Simulation summary

- V₅CuC₂ (Immm): PET-MAD-S 1.6 (machine-learned potential) volume per atom 11.1 Å³/atom
- Pt₂CuAl (P2/m), -2% uniaxial deformation along [001]: MACE-MPA-0 (machine-learned potential) volume per atom 14.4 Å³/atom
- Mn6ZnSn (Pm), at 8 GPa: MACE-MPA-0 (machine-learned potential) (remark: doubtful) volume per atom 12.3 Å³/atom
- CsFeSb (P4/nmm), at a pressure of 2 GPa: DFT (PBEsol) volume per atom 26.9 Å³/atom
- C₈H₇BrO₂ (P-1), (001) biaxial strain, ε = +1%: rVV10 volume per atom 10.5 Å³/atom; vs measured: unstrained C8H7BrO2 (P-1): volume 10.70 Å³/atom (173 K, diffraction)
- PdNi₄Cu₄In₃ (P3m1), at a pressure of 3 GPa: HISS volume per atom 13.3 Å³/atom
- KCoF3 (P4/mmm), -0.75% uniaxial strain along [001]: r2SCAN meta-GGA volume per atom 13.1 Å³/atom; vs measured: unstrained KCoF3 (Pm-3m): volume 13.49 Å³/atom (diffraction)
- C4H7BrINS2 (Cc), at 12 GPa: PET-OMAD-S+D3(BJ) (machine-learned potential) volume per atom 9.5 Å³/atom; vs measured: C4H7BrINS2 (Cc) at ambient pressure: volume 14.56 Å³/atom (293 K, diffraction)